Simulation summary

crystal	space group	case	functional	remark	result	measured
Cu2CrSe4	Ama2	-	DFT-HSE06	-	largest atomic spin magnetic moment 2.561 μB	-
Mg2MnIBr5	Cm, No. 8	spins alternating (110) planes	vdW-DF2	-	largest atomic spin magnetic moment 4.452 μB	-
VMo2TaSe8	P3m1, No. 156	-	HSEsol	-	largest atomic spin magnetic moment 1.276 μB	-
DyCuOSe	P4/nmm, No. 129	-0.75% biaxial strain in the (100) plane	DFT-HSE06	-	largest atomic spin magnetic moment 4.918 μB	-
lithium chromite	C2/m, No. 12	-1.5% biaxial strain in the (001) plane	DFT-PBEsol	-	largest atomic spin magnetic moment 2.564 μB; elastic strain energy 4.439 meV atom⁻¹; mean biaxial stress (tension positive) -5.198 GPa	unstrained LiCrO2 (R-3m): ordered moment = 2.68 μB (for Cr, give or take 0.13)
Ba3Ce4O9	R3, No. 146	-	DFT-HSE06	-	largest atomic spin magnetic moment 0.957 μB	-
Co2SbO6	P-31m, No. 162	-	DFT-HSE06	-	largest atomic spin magnetic moment 0.245 μB	-
ScFeO3	P4mm	-	DFT-HSE06	-	largest atomic spin magnetic moment 4.070 μB; 50th-percentile optical transition energy 8.323 eV	ScFeO3 (R3c): ordered moment = 3.71 μB (for Fe, roughly, at 5 K)
MoRuCo	P63/mmc	on the lattice of TaRuCo	DFT (LDA)	-	largest atomic spin magnetic moment 0.000 μB	-
Ca2MnI6	P-31m	at 1 GPa	rMGGAC	-	largest atomic spin magnetic moment 4.548 μB	-
strontium yttrium ruthenate	P4/mmm, No. 123	-	DFT-r2SCAN	-	largest atomic spin magnetic moment 1.979 μB	Sr2YRuO6 (P21/c): ordered moment = 1.85 μB (powder, for Ru, 4.2 K, neutron diffraction)
Rb2MnH4	I4/mmm, No. 139	-	DFT-HSE06	not the ground state	largest atomic spin magnetic moment 3.879 μB	-